{"formula": "wurtzite-stannite Cu2ZnGeS4", "sg": "Pmn21", "xc": "HSE06", "calculated direct gap Eg^dir [eV]": 1.83, "calculated Eg (with SOC) [eV]": 1.83, "crystal density [g/cm3]": 4.31, "E_hull (compound itself excluded from the hull) [meV atom⁻¹]": -14, "experiment": "smallest direct gap 2.38 eV (300 K, electrolyte electroreflectance), band gap 2.1 eV (orthorhombic), density 4.37 g/cm³ (orthorhombic)"}